Simulation summary

## SiCO4, film, in (010) orientation,, about 8 Å thick, orientation given in the ordered crystal's axes, with tellurium in place of the outermost oxygen
DFT-HSE06 results
ionization energy: 5.92 eV

## AlCl3, neutral V_Cl center in a sheet, 32-atom simulation cell
DFT (LDA) results
ionization energy: 5.10 eV

## monoclinic Pt2SSe3 (space group Pm), nanosheet, 2 ML
DFT-PBE results
remark: doubtful
ionization energy: 5.32 eV

## rhombohedral GaAlN2 (space group R3m), (11-20) slab, thickness t = 6.3 Å
DFT-PBE results
ionization energy: 5.73 eV

## Al2TeSe, P_Se center in a sheet, 1/9 substitution
DFT-PBEsol results
remark: doubtful
ionization energy: 5.22 eV

## ZnS, film, in (110) orientation,, thickness: approx. 10 Å
HSEsol results
ionization energy: 6.79 eV

## wurtzite ZnO (space group P63mc), (10-10) surface, 8.5 Å film
DFT-r2SCAN results
ionization energy: 5.89 eV
observed: ionisation energy 7.82 eV ((10-10) face)

## SiO2, film, in (0001) orientation,, thickness ≈ 7 Å, Se substituted for the outermost O
DFT-PBE results
ionization energy: 6.41 eV

## rhombohedral MoSeTe (space group R3m), nanosheet, 3 ML
PBE+D3(BJ) results
remark: doubtful
ionization energy: 5.45 eV

## Na3Cl2Br (space group I4/mmm), (110) surface, 8.6 Å film
r²SCAN+D3(BJ) results
ionization energy: 6.84 eV

## hexagonal CuH (space group P63mc), (10-10) slab, thickness t = 12.2 Å
DFT-PBEsol results
ionization energy: 4.40 eV

## defect stannite ZnIn2Se4, (101) slab, thickness t = 15.7 Å
PBE+D3(BJ) results
ionization energy: 5.75 eV